Computed values

trigonal Ga2B4As3Sb3 [P3m1, No. 156]
functional: LDA
formation energy per atom: 0.2 eV atom⁻¹

hexagonal CaZnSn [P63/mmc, No. 194]
functional: r²SCAN
ρ_0 × λ (∥ c): 470.8 10⁻¹⁶ Ω m²

tetragonal ordered Mg0.75Zn0.25O [P4/mmm, No. 123]
functional: r²SCAN
crystallographic density D_x: 4.476 g cm⁻³
average nearest-neighbor distance: 2.098 Å
lattice parameter a: 2.984 Å
unit-cell edge length c: 8.430 Å
minimum Zn–neighbor distance d_min: 2.110 Å

tetragonal YTi2InC [P4/mmm, No. 123]
functional: GGA-PBEsol
formation energy per atom: -0.5 eV atom⁻¹

zircon-type LuVO4 [I41/amd], +1.6% biaxial strain in the (001) plane
functional: r²SCAN
atomic volume: 13 Å³/atom
measured: unstrained LuVO4 (I41/amd): volume = 12.80 Å³/atom (298 K, diffraction)

rhombohedral CdZn4S3Te2 [R3m, No. 160], at 1 GPa
functional: HSE
lowest optical phonon frequency at Γ (imaginary shown as negative): 28.80 cm⁻¹

tetragonal HfPt2 [I4/mmm, No. 139]
functional: PET-MAD-S 1.6 (machine-learned potential)
remark: without LO-TO splitting
top zone-centre optical mode: 153 cm⁻¹

B4 MgSe, -1% biaxial strain in the (0001) plane
functional: PBEsol+D3(BJ)
atomic volume: 25 Å³/atom

hexagonal CdTe [P63/mmc, No. 194]
functional: LDA+SOC
atomic volume: 27 Å³/atom
measured: CdTe (F-43m): volume = 34.01 Å³/atom (diffraction)

monoclinic TeSe2 [C2/m, No. 12], -3% biaxial strain in the (100) plane
functional: PBEsol+D3(BJ)
atomic volume: 28 Å³/atom

Na2GeN2 [I4/mmm], +0.75% biaxial strain in the (100) plane
functional: SOGGA
atomic volume: 16 Å³/atom

Ti2AlN MAX phase
functional: HISS
near-Fermi-level density of states (DOS, window half-width ≈ 0.2 eV): 0.355 states/eV per atom

monoclinic KRbIn2As2O [Cm, No. 8], +1.5% shear strain between [010] and [100]
functional: SOGGA
energy difference ΔE with respect to the unstrained lattice: 0.354 meV per atom
shear stress component: 0.291 GPa

hexagonal RbAlPH [P63mc, No. 186], +3% biaxial strain in the (0001) plane
functional: B3LYP+SOC
remark: without LO-TO splitting
top zone-centre optical mode: 1679 cm⁻¹

monoclinic Sr3YSi4 [Cm, No. 8]
functional: r²SCAN
mean nearest-neighbour (NN) distance of yttrium for a coordination number of 7: 3.164 Å
mean nearest-neighbour (NN) distance of strontium for a coordination number of 7: 3.241 Å

cubic K2MgZnF6 [Fm-3m, No. 225]
functional: GGA-PBEsol
compression modulus: 77 GPa

tetragonal NbRu2Fe [I4/mmm, No. 139]
functional: r²SCAN
magnetization M: 1.2 Bohr magnetons per atom

Al2NP [Pmn21]
functional: GGA-PBEsol
formation energy per atom: -0.8 eV atom⁻¹

CdSiP2 chalcopyrite, -0.5% biaxial strain in the (001) plane
functional: r²SCAN
energy difference ΔE with respect to the unstrained lattice: 0.389 meV per atom
mean in-plane stress σ_∥ (positive = tensile): -0.535 GPa

HfTaSi [P4/nmm]
functional: AM05
near-Fermi-level density of states (DOS, window half-width ≈ 0.4 eV): 0.431 states/eV per atom

cubic TiAuIn [F-43m, No. 216]
functional: GGA-PBEsol
elastic modulus C44: 56.47 GPa
polycrystalline Poisson's ratio ν (Hill average): 0.329
longitudinal sound velocity v_l (polycrystalline): 4.302 km/s
transverse elastic wave velocity in the polycrystal: 2.173 km/s
Θ_D (elastic): 265.6 K

orthorhombic Li3RhO4 [Cmmm, No. 65], -2% biaxial strain in the (010) plane
functional: GGA-PBEsol
magnetization M: 0.0 Bohr magnetons per atom

hexagonal SrPt3Ag2 [P6/mmm, No. 191]
functional: GGA-PBEsol
remark: without LO-TO splitting
top zone-centre optical mode: 221 cm⁻¹

rhombohedral Pd5Sn [R32, No. 155]
functional: rSCAN
near-Fermi-level density of states (DOS, window half-width ≈ 0.2 eV): 0.587 states/eV per atom